DFT results

| Formula | Space group | Theory | Formation enthalpy [eV per atom] | measured |
|---|---|---|---|---|
| Pd2SeS | P-4m2 | r2SCAN+rVV10 | -0.38 | - |
| Ba6NpO8 | Fm-3m | DFT-r2SCAN | -2.96 | - |
| K5V3F14 | P4/mnc | r2SCAN+U | -3.21 | - |
| TcRu2 | Cmcm | DFT-r2SCAN | -0.07 | - |
| NbNi2Al5 | I4/mmm | r2SCAN+rVV10 | -0.55 | - |
| Li6UO6 | R-3m | DFT-r2SCAN | -2.57 | - |
| huntite-type lanthanum scandium borate | - | DFT-r2SCAN | -3.30 | - |
| Au2(SeO3)2(SeO4) | Cmc21 | HSE06+D3 | -0.38 | - |
| rhombohedral lanthanum tungsten nitride | - | DFT-HSE06 | -1.03 | - |
| alpha-manganese(II) orthosilicate | - | r2SCAN+U | -2.53 | formation enthalpy = -413.3 kcal/mol, or -2.56 eV/atom (tephroite, 298 K) |
| Ca2Ni2Cu | Cmce | r2SCAN+rVV10 | -0.09 | - |
| RuPt3 | P4/nmm | DFT-r2SCAN | -0.02 | - |
| LaAuO3 | Pbcm | DFT-r2SCAN | -2.09 | - |
| famatinite Cu3SbS4 | I-42m | DFT-r2SCAN | -0.31 | formation enthalpy = -248 kJ/mol (powder, 298 K, EMF) |
| Cu3TiSe4 | P-43m | DFT-r2SCAN | -0.64 | - |
| LaCO | C2/m | DFT-HSE06 | -2.00 | formation enthalpy = -1339 kJ/mol for La2O2C2 (CO equilibrium pressure over La2O3 + C) |
| Sr5Hg2 | C2/c | DFT-r2SCAN | -0.36 | - |
| CaSc2Te4 | C2/m | DFT-r2SCAN | -1.58 | - |
| ZnCoF6 | R-3 | DFT-r2SCAN | -2.11 | - |
| strontium magnesium tetrafluoride | Cmc21 | DFT-r2SCAN | -4.02 | - |
| SrRu2 | Fd-3m | DFT-r2SCAN | 0.34 | - |
| Mn2AgZn9 | P4/mmm | DFT-r2SCAN | -0.07 | - |
| ordered CuIn0.5Ga0.5Te2 | I-4 | DFT-r2SCAN | -0.35 | - |
| Ir3S8 | R-3 | DFT-r2SCAN | -0.44 | - |
| Hg4In5Te | C2/m | DFT-r2SCAN | -0.09 | - |
| HfMn6Ge6 | P6/mmm | DFT-r2SCAN | -0.26 | - |
| Y4Ni3Ge | Pmm2 | revTPSS | -0.52 | - |
| Y2In2Se5 | P3m1 | r2SCAN+rVV10 | -1.38 | - |
| CeFe2GeC | Cmcm | DFT-r2SCAN | -0.33 | - |
| orthorhombic aluminium molybdate | - | r2SCAN+U | -2.37 | - |
| Ti2SnO6 | P-31m | DFT-r2SCAN | -2.79 | - |
| Zr5TaN6 | C2/m | DFT-r2SCAN | -1.78 | - |